Compound & Space group & Case & Method & Result & measured \\
\hline
Mg6SO3Se2 & P1, no. 1 & - & r²SCAN & a 6.190 Å; lattice constant b 6.218 Å; unit-cell edge length c 6.414 Å; mass per unit volume 3.070 g/cc; mean NN distance 2.112 Å; minimum first-shell distance around Mg 1.954 Å & - \\
NbCo2Ga & I4/mmm, no. 139 & - & r²SCAN & a 4.189 Å; unit-cell edge length c 5.921 Å; mass per unit volume 8.963 g/cc; mean NN distance 2.565 Å; mean interatomic distance between niobium and its 8 nearest neighbouring atoms 2.565 Å & - \\
Cd4Hg2S3Te3 & Cm & - & r²SCAN & a 22.79 Å; lattice constant b 4.410 Å; unit-cell edge length c 7.210 Å; mass per unit volume 6.094 g/cc; mean NN distance 2.614 Å; β (conventional cell) 90.01 deg & - \\
MgZnO2 & P-4m2, no. 115 & under uniaxial strain of +2% in the [001] direction & r²SCAN & a 3.212 Å; unit-cell edge length c 4.592 Å; mass per unit volume 4.264 g/cc; mean NN distance 1.969 Å; minimum first-shell distance around Mg 1.963 Å; maximum first-shell bond length around magnesium 1.963 Å & - \\
ScAgSSe & Cm, no. 8 & -2% (010) biaxial strain & r²SCAN & a 6.551 Å; lattice constant b 3.857 Å; unit-cell edge length c 6.463 Å; mass per unit volume 5.392 g/cc; mean NN distance 2.616 Å; minimum first-shell distance around Ag 2.638 Å & - \\
In2SeS & Cm & +2% uniaxial strain along [010] & r2SCAN+D3(BJ) & a 11.61 Å; lattice constant b 4.105 Å; mass per unit volume 5.563 g/cc; mean NN distance 2.589 Å; minimum first-shell distance around Se 2.659 Å; mean transverse strain ε_trans -0.942 % & - \\
In2Al4P3Sb3 & P3m1, no. 156 & -1% (11-20) biaxial strain & r²SCAN & a 4.186 Å; unit-cell edge length c 20.52 Å; mass per unit volume 4.208 g/cc; mean NN distance 2.485 Å; minimum first-shell distance around Al 2.347 Å; maximum first-shell bond length around aluminum 2.642 Å & - \\
Pt2Si & I4/mmm & - & GGA-PBEsol & a 3.930 Å; unit-cell edge length c 5.940 Å; mass per unit volume 15.14 g/cc; mean NN distance 2.463 Å & a = 3.933, c = 5.91 Å, density 15.196 g/cm³ (α, ZrH2 type, at 34 at.% Si, X-ray density) \\